Computed values

According to DFT (PBEsol), In4AsSb3 (space group P-1) has an a-axis lattice constant of 4.138 angstrom, a unit-cell edge length b of 7.284 angstrom and a c lattice constant of 7.372 angstrom.
At the PET-OMat-S (machine-learned potential) level, Ru substituting for Fe (next to 8 Fe) in Fe3Al (space group Fm-3m) (1 in 24) shows a substitution energy E_sub of 0.66 eV.
According to DFT (PBEsol), Ti5NbC2 (space group Pm) has a theoretical E_gap of 0.00 eV.
At the DFT (PBEsol) level, Al4InPAs4 (space group Cm) shows a directionally averaged hole effective mass (harmonic mean) of 0.242 m_0, a polycrystalline shear modulus in the Voigt-Reuss-Hill approximation of 37.67 GPa, an aggregate Young's modulus Y (VRH) of 96.09 GPa, a ν (Hill average) of 0.275 and an empirically predicted hardness HV of 5.689 GPa.
According to DFT (PBEsol), the neutral hydrogen interstitial (H_i) in intermetallic ScPdZn4 (space group F-43m) (cell size N_atoms = 24) has a D(E) averaged from about 0.4 eV below to about 0.4 eV above EF of 0.590 states/eV per atom.
At the HISS level, the (110) surface of rutile-type molybdenum(IV) oxide (film thickness 3.5 Å) (remark: doubtful) shows a theoretical E_gap of 0.21 eV.
According to DFT (r2SCAN), Zn4TiHf15Ge4C8 (space group P3m1) has a D(E) averaged from about 0.4 eV below to about 0.4 eV above EF of 0.391 states/eV per atom.
At the hybrid DFT (HSE06) level, tellurium substituting for phosphorus (Te_P) (8-fold site) in zirconium palladium phosphide (Zr3Pd4P4) (space group Immm) (1 out of 12) shows a substitution energy E_sub of 1.29 eV.
When LuTaO4 (P2/c) is measured, a = 5.237, b = 5.424, c = 5.058 Å (M'-type fergusonite, P2/a, ceramic, P2/a setting, powder XRD, on the paper's own axes). When LuTaO4 (phase not stated) is measured, the density is 9.75 g/cm³. At the DFT (r2SCAN) level, M'-lutetium orthotantalate (space group P2/c) shows an a-axis lattice constant of 5.068 angstrom, a unit-cell edge length b of 5.423 angstrom, a c lattice constant of 5.251 angstrom, a crystal density of 9.719 g/cm^3, a mean nearest-neighbour distance of 1.972 angstrom and a cell angle beta (conventional cell) of 96.13 degrees.
According to PET-MAD-S 1.6 (machine-learned potential), mercury polonide (HgPo) (space group P3_121) has a polycrystalline shear modulus in the Voigt-Reuss-Hill approximation of 8.25 GPa, an aggregate Young's modulus Y (VRH) of 21.05 GPa, an elastic constant C11 of 22.69 GPa, an elastic constant C12 of 6.34 GPa, an elastic constant C13 of 14.45 GPa and an elastic constant C33 of 35.76 GPa.
At the hybrid DFT (HSE06) level, a neutral carbon vacancy (V_C) (site 1 of 2) in zirconium titanium carbide (ZrTi5C6) (space group C2/m) (36-site supercell, all Δμ = 0 relative to the elemental phases) (remark: doubtful: it includes the strain energy of another functional's geometry) shows a formation enthalpy of 0.77 eV.
In experiments on bulk BaAl2S4 (cubic, Pa-3), the band gap is 4.1 eV. According to BEEF-vdW, the (100) surface of barium aluminum sulfide (BaAl2S4) (space group I422) (film thickness 15.3 Å) has a theoretical E_gap of 3.29 eV.